Calculations on WZ InP (+0.8% uniaxial deformation along [11̄00]) with Vashishta (force field) (remark: without LO-TO splitting) yield a highest Γ-point phonon frequency of 356 cm^-1. When unstrained InP (zinc blende (B3), F-43m) is measured, the highest zone-centre phonon is 306.9 cm⁻¹ (confocal micro-Raman). Calculations on AgAu2 [Immm] (-4.5% biaxial strain in the (001) plane) with EAM (force field) (remark: without LO-TO splitting) yield a highest Γ-point phonon frequency of 144 cm^-1. With SevenNet-l3i5 (machine-learned potential), we obtain for AgNS₃ [R3c] (remark: without LO-TO splitting) a highest Γ-point phonon frequency of 709 cm^-1. With SevenNet-l3i5 (machine-learned potential), we obtain for SrMg₄Hf [P6̄m2] (remark: without LO-TO splitting) a highest Γ-point phonon frequency of 324 cm^-1. Calculations on orthorhombic La₂Ti₂O₇ [Cmc2₁] ((010) biaxial strain, ε = -0.5%) with SevenNet-l3i5+D3(BJ) (machine-learned potential) (remark: without LO-TO splitting) yield a highest Γ-point phonon frequency of 787 cm^-1. With DFT-PBEsol, we obtain for a freestanding sheet of TiS₂ (remark: without LO-TO splitting) a highest Γ-point phonon frequency of 387 cm^-1. With DFT-PBEsol, we obtain for ZnSiPAs [P3m1] (remark: without LO-TO splitting) a highest Γ-point phonon frequency of 507 cm^-1. Calculations on LuF₃ [P3̄m1] (P = 8 GPa) with DFT-PBEsol (remark: without LO-TO splitting) yield a highest Γ-point phonon frequency of 503 cm^-1. In the lab, LuF3 (Pnma) at ambient pressure shows a highest zone-centre phonon of 528 cm⁻¹ (295 K, polarized Raman). With GFN1-xTB (tight binding), we obtain for SnSi7 [R3] (at 6 GPa) (remark: without LO-TO splitting) a highest Γ-point phonon frequency of 506 cm^-1. With PET-OMAD-S (machine-learned potential), we obtain for Ge₂As₂STe₄ [Cm] (remark: without LO-TO splitting) a highest Γ-point phonon frequency of 255 cm^-1. With DFT-PBEsol, we obtain for ScNbSi2 [Pmn21] (-2.4% biaxial strain in the (010) plane) (remark: without LO-TO splitting) a highest Γ-point phonon frequency of 452 cm^-1. With DFT-PBEsol, we obtain for RuNi [P4/mmm] (remark: without LO-TO splitting) a highest Γ-point phonon frequency of 243 cm^-1.